We ran r²SCAN+rVV10 on rhombohedral Ba3Ge2La2Se4 [R3m] and found that its V/N is 30.7 Å³/atom.
We ran r²SCAN0 on triclinic AsBa2O12Rb3W2 [P-1] and found that its V/N is 20.6 Å³/atom.
We ran PBEsol on tetragonal Ca4K6Mn10Sb7Sn3 [P4mm] and found that its V/N is 25.8 Å³/atom.
When orthorhombic Ba3Te5Ti [Imm2] is calculated with r²SCAN+rVV10, the V/N is 33.5 Å³/atom.
When orthorhombic B2NiReTa [Imm2] is calculated with PBEsol, the V/N is 10.3 Å³/atom.
We ran r²SCAN on cubic O4Pt3Sr [Pm-3n] and found that its V/N is 12.7 Å³/atom.
When tetragonal BeGa2GeN4 [I-4] is calculated with r²SCAN, the V/N is 10.2 Å³/atom.
When monoclinic GaIn4N5 [P2_1] is calculated with r²SCAN+rVV10, the V/N is 14.5 Å³/atom.
When triclinic Ba2O16Te7 [P1] is calculated with HSE06, the V/N is 19.5 Å³/atom.
We ran r²SCAN on KCu2Au3 [P6/mmm] and found that its V/N is 19.1 Å³/atom.
When ZnGa2SnN4 [I-42m] is calculated with HSE06, the V/N is 12.4 Å³/atom.
When tetragonal GeMgO6Te [P4_2nm] is calculated with r²SCAN, the V/N is 10.3 Å³/atom.
We ran r²SCAN on Ba4Bi3SiO12 [R-3] and found that its V/N is 14.9 Å³/atom.
When rhombohedral Sb8Se3 [R-3m] is calculated with r²SCAN+D4, the V/N is 29.4 Å³/atom.
We ran r²SCAN on trigonal AlCsHg2Te4 [P3_121] and found that its V/N is 39.1 Å³/atom.
When SrGeO3 [Pm-3m] is calculated with r²SCAN, the V/N is 11.0 Å³/atom. In the lab, SrGeO3 (C2/c) shows a volume of 15.91 Å³/atom (293 K, diffraction).
When HgCdS2 [P-4m2] is calculated with r²SCAN+rVV10, the V/N is 25.3 Å³/atom.
We ran r²SCAN on tetragonal N5NbTi4 [I4/m] and found that its V/N is 9.8 Å³/atom.
When tetragonal BIr2 [P4_2/mnm] is calculated with r²SCAN, the V/N is 12.5 Å³/atom.
When monoclinic Cu2In2S3Te [C2] is calculated with HSE06, the V/N is 23.6 Å³/atom.
We ran HSE06 on tetragonal PdPt7S8 [P-4] and found that its V/N is 17.1 Å³/atom.
When trigonal Ag11B4Li2Sc [P-3m1] is calculated with r²SCAN, the V/N is 14.8 Å³/atom.
When rhombohedral CaN4NaSnTa [R3m] is calculated with r²SCAN+rVV10, the V/N is 12.5 Å³/atom.
When ZrGeSb [P4/nmm] is calculated with vdW-DF-cx, the V/N is 20.7 Å³/atom.